Computed values

With HSE06 hybrid DFT, we obtain for Ca2Pd2In [C2/c, #15] a volume of 23.4 Å³ per atom.
Calculations on Pb3PdO4 [I4/mmm] with r2SCAN meta-GGA yield a volume of 16.1 Å³ per atom.
With SevenNet-l3i5 (machine-learned potential), we obtain for Zn2In2GaGe [P1, #1] (remark: doubtful: it relaxed to a cell whose proportions differ from the given one's by over 8%) a volume of 20.9 Å³ per atom.
Calculations on PtNi3Al6 [P3m1, #156] with MACE-MPA-0 (machine-learned potential) yield a volume of 14.5 Å³ per atom.
With r2SCAN meta-GGA, we obtain for Cs5CuBi2 [R-3m] a volume of 46.9 Å³ per atom.
With r2SCAN+rVV10, we obtain for SnGeTe3 [P-31m, #162] a volume of 31.9 Å³ per atom.
Calculations on Ba3SiS5 [P-43m, #215] with SevenNet-0+D3(BJ) (machine-learned potential) yield a volume of 31.0 Å³ per atom. Measurements on Ba3SiS5 (Pnma) find a volume of 27.44 Å³/atom (diffraction).
With HSE06 hybrid DFT, we obtain for La3Ga6SiGe5 [R3] a volume of 22.7 Å³ per atom.